Within WC, the (100) surface of CaRuCoSi2 [I-4m2] (8.0 Å film) is found to have a density of states within about 0.2 eV of the Fermi level of 0.677 states/eV per atom.

A thin film exposing the (110) face of Rb3Bi (thickness ≈ 10 Å) was studied in r²SCAN, where its ionization potential equals 2.64 eV.

Within r²SCAN, substitutional Eu on the Ba site in BaLaTe2 [#160] (1-in-7 replacement) (remark: doubtful: it includes the strain energy of another functional's geometry) is found to have a substitution energy of 0.42 eV.

the Sc3Ru3BP2(10-10) surface [#189] (11.3 Å thick film) was studied in HSE12s (remark: doubtful: it includes the strain energy of another functional's geometry), where its surface energy equals 2.35 J/m².

Substitutional Al on the Si site (next to 4 Si) in GeSi2 [#53] (1-in-16 replacement) was studied in SOGGA, where its substitution energy equals 0.91 eV.

Au7Cu2 [#189] was studied in BEEF-vdW, where its density of states within about 0.2 eV of the Fermi level equals 0.271 states/eV per atom.

the Ir2Co(100) surface [#12] (9.3 Å thick film) was studied in GGA-PBEsol, where its work function equals 5.27 eV.

the Pd2AuIn2(100) surface [#127] (3.7 Å thick film) was studied in r²SCAN, where its mean distance to the nearest neighbour equals 2.725 Å, its distance between the film's outermost nuclei equals 2.659 Å and its shortest distance between two atoms equals 2.718 Å.

Within r²SCAN-L, Hf substituting for Lu in LuF3 [Pm-3m] (1 in 8) is found to have a largest spin moment on one atom of 0.567 μB.

Within r²SCAN, Pd8ON15 [#148] (short dopant–dopant distance) (remark: doubtful) is found to have an interaction energy of the pair (negative for attraction) of -0.179 eV.

Cd7ZnS2Se6 [#6] was studied in HSE, where its lattice constant a equals 7.388 Å, its lattice constant b equals 4.254 Å and its lattice constant c equals 14.11 Å.

A neutral In vacancy (site 1 of 4) in In4Al3P6As [P1] (28-atom cell) was studied in HSE, where its calculated widest gap near the Fermi level equals 0.317 eV and its calculated gap between filled and empty levels equals 0.000 eV.

Within vdW-DF2, a 2D form of KSnFBr2 [#11] (1-layer) is found to have an electron affinity of 3.13 eV.

the Sc4Ga2O(100) surface [#139] (6.3 Å thick film) was studied in LDA, where its density of states within about 0.2 eV of the Fermi level equals 1.115 states/eV per atom.

Sn2Si5C [Pm] was studied in TM, where its density of states within about 0.4 eV of the Fermi level equals 0.227 states/eV per atom.

Within r²SCAN+rVV10, a neutral missing Ge atom in natisite-type Na2TiGeO5 (36-atom host supercell) is found to have a net spin moment of the cell of 4 μB and a largest spin moment on one atom of 0.887 μB.

Within DD-RSH-CAM+SOC, a neutral interstitial O atom in SnS [#11] (32-atom host supercell) is found to have a calculated widest gap near the Fermi level of 0.865 eV and a calculated gap between filled and empty levels of 0.865 eV. In experiments on undoped SnS (orthorhombic layered, Pnma), the band gap is 1.15 eV (80 K, optical absorption).

Within r²SCAN+D3(BJ)+SOC, a neutral Au-on-Ag antisite (site 1 of 2) in Au12Ag3Ga [P4/mmm] (32-atom cell) is found to have a density of states within about 0.4 eV of the Fermi level of 0.313 states/eV per atom.

A neutral Se vacancy (site 3 of 5) in WMo3Se5Te3 [Pm] (24-atom cell, from the pure elements) was studied in PET-OMat-S (machine-learned potential) (remark: doubtful: it includes the strain energy of another functional's geometry), where its formation energy equals 2.99 eV.

The (100) surface of BaAu2Ga2 [I4/mmm] (4.5 Å film) was studied in HSE, where its density of states within about 0.2 eV of the Fermi level equals 0.569 states/eV per atom.

Within r²SCAN, Sr2MgNiIn6 [#164] is found to have a lattice constant a of 6.948 Å, a lattice constant c of 6.305 Å, a density of 5.968 g/cm³, a mean distance to the nearest neighbour of 2.785 Å and a shortest distance between two atoms of 2.551 Å.

Cs2TaBrCl3I2 [#42] was studied in r²SCAN, where its bulk modulus equals 11 GPa.

Substitutional vanadium on the Pt site in CuPtF6 [#2] (1-in-6 replacement) was studied in HSE (remark: doubtful), where its net spin moment of the cell equals 5 μB and its largest spin moment on one atom equals 0.939 μB.

Fe9Mo3Co2 [#38] was studied in GGA-PBEsol, where its formation energy equals 0.08 eV per atom.